Calculated properties

The (010) surface of BaCd2K2Te4 (space group C2/m, No. 12) (6.9 Å thick film) was studied in HSE06, where its calculated minimum direct band gap equals 0.618 eV.
Within PBEsol+D3(BJ), BaBi2O4 (space group R-3m, No. 166) is found to have a calculated minimum direct band gap of 2.667 eV.
Within HISS+SOC, the (001) surface of MoN3Y (space group C2/c, No. 15) (11.5 Å thick film) is found to have a calculated minimum direct band gap of 2.886 eV.
Within HSE06+D3, a two-dimensional structure of HfPtSe6Sn (space group Cm, No. 8) (2-layer-thick film) is found to have a calculated minimum direct band gap of 1.815 eV.
Measurements on ScNbO4 (P2/c) find an optical gap of 4.8 eV (from a fit with excitons, not a Tauc plot, at room temperature, by diffuse reflectance, on a powder). scandium niobate (ScNbO4) (space group C2/c, No. 15) was studied in HSE06, where its calculated minimum direct band gap equals 5.133 eV.
Within HSE06, the (11-20) surface of CuKSe (space group P6_3/mmc, No. 194) (4.1 Å thick film) is found to have a calculated minimum direct band gap of 2.678 eV.
In2SiS3 (space group P-1) was studied in HISS, where its calculated minimum direct band gap equals 2.561 eV and its orientationally averaged effective hole mass (harmonic average) equals 0.531 m_0.
Al2Ga3InP6 (space group C2, No. 5) was studied in r2SCAN+D3(BJ)-ATM, where its calculated minimum direct band gap equals 1.901 eV.
Within vdW-DF-C09, the (010) surface of laurionite-type HIOPb (10.4 Å thick film) is found to have a calculated minimum direct band gap of 2.850 eV.
Within GW (G0W0@r2SCAN), the (110) surface of H6LiNa2Rh (space group Fm-3m, No. 225) (7.6 Å thick film) is found to have a calculated minimum direct band gap of 5.281 eV.
Within HSE06, the (11-20) surface of dipotassium ditelluride (KTe) (space group P6_3/mmc, No. 194) (13.9 Å thick film) is found to have a calculated minimum direct band gap of 1.525 eV.
Within HSE06, the (10-10) surface of KRhSe2 (space group P-3m1, No. 164) (6.6 Å thick film) is found to have a calculated minimum direct band gap of 1.234 eV.
A two-dimensional structure of ruthenium diselenide (RuSe2) (space group C2/m, No. 12) (thickness 1 layer) was studied in rMS-RPBEl, where its calculated minimum direct band gap equals 1.158 eV.
Within r²SCAN, the (010) surface of BiGaIn2S6 (space group P2_1/m, No. 11) (3.8 Å thick film) is found to have a calculated minimum direct band gap of 2.807 eV.
ordered In0.6Al0.4P0.8As0.2 (space group Imm2, No. 44) was studied in BEEF-vdW, where its calculated minimum direct band gap equals 1.294 eV.
Within HSEsol, the (100) surface of sodium zinc arsenate (NaZnAsO4) (space group I-4, No. 82) (12.8 Å thick film) is found to have a calculated minimum direct band gap of 4.325 eV.